First-principles data

GeSiC2 [R3m], at 10 GPa
functional: r²SCAN
mean atomic volume: 11.1 Å³ per atom

Be3CdZn3Se7 [R3m]
functional: PET-OMAD-S (machine-learned potential)
mean atomic volume: 20.7 Å³ per atom

MgVN2 [R-3m]
functional: MS1
mean atomic volume: 9.2 Å³ per atom

Sc2WMo [P4mm]
functional: r²SCAN
mean atomic volume: 19.6 Å³ per atom

AgAuS [P21/m], +2% biaxial strain in the (100) plane
functional: SevenNet-l3i5+D3(BJ) (machine-learned potential)
mean atomic volume: 22.2 Å³ per atom

BaGaPO [P3m1]
functional: mBEEF
mean atomic volume: 21.9 Å³ per atom

NaGaP2Se3S3 [P1]
functional: HSE06+D3
mean atomic volume: 23.1 Å³ per atom

ScInN2 [Pmmn]
functional: PET-OMAD-S (machine-learned potential)
mean atomic volume: 11.8 Å³ per atom

HfW3Se7Te [P3m1]
functional: r2SCAN+D3(BJ)
mean atomic volume: 22.1 Å³ per atom

Sr2Mg2Zn2Si3Ge [C2]
functional: PET-MAD-S 1.6 (machine-learned potential)
mean atomic volume: 20.9 Å³ per atom

Hf4SiGe3 [Pm]
functional: PET-OMat-S (machine-learned potential)
mean atomic volume: 18.2 Å³ per atom

RhAsS [P213]
functional: PET-MAD-S 1.6 (machine-learned potential)
mean atomic volume: 16.3 Å³ per atom

Ru3Zn2Si [P2/m]
functional: SevenNet-l3i5 (machine-learned potential)
mean atomic volume: 13.7 Å³ per atom

SrTaO3 [P4/mbm]
functional: MACE-MPA-0 (machine-learned potential)
mean atomic volume: 13.4 Å³ per atom

MoPt2 [Immm], +1.6% biaxial strain parallel to (100)
functional: OFR2
mean atomic volume: 15.3 Å³ per atom
experimental value: unstrained MoPt2 (Immm): volume 14.77 Å³/atom (diffraction)

Sc4Nb4SnGe3 [I4mm]
functional: r²SCAN
mean atomic volume: 19.7 Å³ per atom